tetragonal NbNiAl$_2$ (I$\bar{4}$m2, #119), +3% biaxial strain in the (001) plane / r2SCAN / volume 14.9 Å³/atom
hexagonal La2O3 (P-3m1), +2% uniaxial strain along [0001] / PBE / volume 16.8 Å³/atom [observed: unstrained La2O3 (Ia-3): volume = 18.62 Å³/atom (diffraction)]
rutile GeO$_2$ (P4$_2$/mnm, #136), +1.2% biaxial strain in the (001) plane / PBEsol / lowest Γ-point phonon frequency excluding acoustic modes (imaginary reported as negative) 154.0 cm-1 / one-third of the trace of the high-frequency dielectric tensor 4.451 / orientationally averaged refractive index in the long-wavelength limit 2.110 [observed: unstrained GeO2 (P42/mnm): electronic permittivity = 4.1 (in the basal plane); unstrained GeO2 (tetragonal, rutile, P42/mnm): refractive index = 2.05]
rhombohedral SrGeO$_3$ (R32, #155), at 5 GPa / PBE / calculated lowest direct bandgap 1.772 eV [observed: SrGeO3 (cubic perovskite, Pm-3m) at ambient pressure: smallest direct gap = 3.5 eV]
orthorhombic TiMo (Cmme, #67) / r2SCAN (remark: doubtful: it includes the strain energy of another functional's geometry) / formation energy from the elements 0.02 eV atom⁻¹
YSc3B4O12 (R32) / HSE06 / calculated lowest direct bandgap 6.909 eV
cubic perovskite PbSnO$_3$ / GW (G₀W₀@PBE) / calculated lowest direct bandgap 3.854 eV [observed: PbSnO3 (Fd-3m): band gap = 2.8 eV (powder, UV-vis diffuse reflectance)]
monoclinic AlGa$_5$P$_6$ (Cm, #8), +2% biaxial strain in the (100) plane / GFN1-xTB (tight binding) / volume 23.0 Å³/atom
tetragonal V$_2$Se$_5$ (I4/mmm, #139), at 6 GPa / r2SCAN / electronic density of states near the Fermi level (within about 0.2 eV) 0.611 states/eV per atom
wurtzite GaAs (P6$_3$mc, #186) / mBJ / calculated E$_g$ 1.45 eV [observed: GaAs (sphalerite, F-43m): band gap = 1.43 eV (at Γ)]
monoclinic AlTaO$_4$ (C2/m, #12), -2.4% biaxial strain in the (001) plane / PET-OMAD-S (machine-learned potential) / volume 11.4 Å³/atom [observed: unstrained AlTaO4 (C2/m): volume = 11.73 Å³/atom (diffraction)]
trigonal ordered Bi$_2$SbTe$_{2.5}$Se$_{0.5}$ (P3m1, #156) / SevenNet-0+D3(BJ) (machine-learned potential) / volume 32.3 Å³/atom
orthorhombic Zr$_3$BiN (Cmcm, #63) / PET-OMat-S (machine-learned potential) (remark: without LO-TO splitting) / ω$_{max}$(Γ) 515 cm-1
Pb2HgSe3 (P-3m1), at 1.5 GPa / PBE / relative volume change -2.781 %
monoclinic In$_7$P$_4$As$_3$ (Cm, #8), +2.4% biaxial strain in the (001) plane / PBEsol+D3(BJ) / energy relative to the unstrained structure 11.56 meV per atom / average in-plane normal stress (+ tensile, − compressive) 2.889 GPa
ScZn2Ge (P4/mmm) / PBEsol / electronic density of states near the Fermi level (within about 0.2 eV) 0.276 states/eV per atom / mean Fermi velocity ⟨v$_F$⟩ 8.571 10⁵ m/s
hexagonal CsHgSb (P6$_3$/mmc, #194) / PET-MAD-S 1.6+D3(BJ) (machine-learned potential) / volume 39.7 Å³/atom
tetragonal AgCuGa (I4mm, #107) / PET-OMAD-S (machine-learned potential) / volume 14.4 Å³/atom
SrCo2ZrO6 (P4/mmm), at 12 GPa / PBEsol / volume 9.5 Å³/atom
ordered InTe$_{0.5}$Se$_{0.5}$, ultrathin sheet, +1% biaxial strain in its plane / r2SCAN / electron affinity χ 3.78 eV
CdCl2-type NiI$_2$ (R$\bar{3}$m, #166) / WC (remark: not the ground state) / net magnetic moment μ 0.67 Bohr magnetons per atom
monoclinic ordered Sc$_{0.5}$In$_{0.25}$Ga$_{0.25}$N (P2$_1$/m, #11), -0.8% biaxial strain in the (001) plane / PET-OMat-S (machine-learned potential) / volume 11.4 Å³/atom
hexagonal VZrS$_2$Te$_2$ (P$\bar{6}$m2, #187), on the lattice of WZrS2Te2 / rVV10 / electronic density of states near the Fermi level (within about 0.2 eV) 0.853 states/eV per atom / spin polarisation near the Fermi level -22.35 % / largest on-site spin moment 0.732 μ_B
rhombohedral ordered Mg$_{0.5}$Cd$_{0.5}$SnO$_3$ (R3, #146) / PBE / single-crystal elastic constant C13 73.38 GPa / single-crystal elastic constant C33 178.7 GPa / single-crystal elastic constant C44 43.10 GPa / Poisson's ratio (Hill) 0.313 / polycrystalline longitudinal elastic wave velocity v$_l$ 5.781 km/s / aggregate shear-wave velocity V$_S$ 3.018 km/s